When InGaAsSb (Pmm2, no. 25) (-1.5% equibiaxial strain in (001)) is calculated with PET-OMAD-S (machine-learned potential), the mean atomic volume is 28 A^3/atom.

We ran MACE-MPA-0 (machine-learned potential) on ScTaO4 (I-4m2) and found that its Hill shear modulus is 55.53 GPa, its E_VRH is 149.8 GPa, its elastic stiffness coefficient c11 is 337.2 GPa, its elastic stiffness coefficient c12 is 104.0 GPa, its elastic stiffness coefficient c13 is 116.4 GPa and its elastic stiffness coefficient c33 is 189.5 GPa.

We ran GW (G0W0@PBE) on In2GaAlP4 (P-4m2, no. 115) and found that its calculated energy band gap is 1.8 eV. As measured, Al0.25Ga0.25In0.5P (alloy, F-43m) has a band gap of 2.25 eV (disordered alloy, at direct-indirect crossover composition).

We ran HSE06@PBE on LuGaYN3 (Imm2) (at 9 GPa) and found that its calculated energy band gap is 2.2 eV.

When TiNb (R-3m, no. 166) (5 GPa) is calculated with PBE, the mean atomic volume is 17 A^3/atom.

When SnZnSeTe (Pm, no. 6) (-1% equibiaxial strain in (001)) is calculated with r2SCAN, the lattice constant a is 4.482 Å, the unit-cell edge length b is 4.188 Å, the cell parameter along the c axis is 6.493 Å, the density is 5.414 g/cm^3, the mean distance to the closest neighbouring atom is 2.537 Å and the shortest Zn–neighbor distance in the first coordination shell is 2.388 Å.

We ran r2SCAN on RbTe2Se6 (R-3m, no. 166) (2 GPa) and found that its mean atomic volume is 33 A^3/atom.

We ran rev-vdW-DF2 on alpha-lead monoxide (P4/nmm, no. 129) (-0.5% equibiaxial strain in (001)) and found that its mean atomic volume is 20 A^3/atom. In experiments on unstrained PbO (P4/nmm), the volume is 19.88 Å³/atom (300 K, diffraction).

When dimolybdenum trisulfide (P21/m, no. 11) is calculated with PBE, the mean atomic volume is 17 A^3/atom. As measured, it has a volume of 16.48 Å³/atom (diffraction).

We ran GLLB-SC on a two-dimensional (2D) nanosheet of SnMgO2 and found that its conduction-band effective mass is 0.74 m_e.

We ran MACE-MPA-0+D3(BJ) (machine-learned potential) on KScTi2O6 (I-42m, no. 121) and found that its mean atomic volume is 11 A^3/atom.

We ran PBE on BiVSi2S2 (P4mm) and found that its enthalpy of formation is -0.1 eV per atom.